{"compound": "TaSTe", "space_group": "I4̄m2", "system": "neutral vacancy on the Ta sublattice (V_Ta), 24-atom host supercell, chemical potentials taken from the elemental phases", "method": "RPBE", "remark": "doubtful: it includes the strain energy of another functional's geometry", "ΔE_f [eV]": 1.91}
{"compound": "Zr₂GaBi", "space_group": "Amm2", "method": "PET-OMAD-S (machine-learned potential)", "remark": "without LO-TO splitting", "highest Γ-point phonon frequency [cm^-1]": 210}
{"compound": "aluminium antimonide", "system": "(110) facet, 15.4 Å thick layer", "experimental value": "bulk AlSb (F-43m): band gap 1.68 eV (27 K)", "method": "HSE06@PBE", "computed energy band gap [eV]": 1.18}
{"compound": "beta-germanium(IV) nitride", "space_group": "P6₃/m", "system": "Bi substitutional on Ge (Bi_Ge), 1 out of 12", "method": "DFT-PBEsol", "remark": "doubtful", "substitution energy [eV]": 4.57}
{"compound": "ordered Na₀.₅Li₁.₅CO₃", "space_group": "C2/m", "method": "DFT-r2SCAN", "remark": "doubtful: it includes the strain energy of another functional's geometry", "mixing energy relative to Na₂CO₃ and Li₂CO₃ in the C2/m structure [meV atom⁻¹]": 42.88}
{"compound": "Os2CrFeSb6As2", "space_group": "Cm", "method": "PET-OMat-S (machine-learned potential)", "B_0 [GPa]": 108}
{"compound": "monoclinic cobalt monogermanide", "space_group": "C2/m", "system": "(010) facet, 9.3 Å thick layer", "method": "DFT-r2SCAN", "specific surface energy [J/m^2]": 1.75}
{"compound": "ordered Hf₀.₅Zr₀.₂₅Ti₀.₂₅N", "space_group": "P1̄", "system": "O substitutional on N (O_N) (next to 3 Hf, 1 Ti and 2 Zr), 1 out of 16", "method": "MACE-MPA-0 (machine-learned potential)", "substitution energy [eV]": -1.51}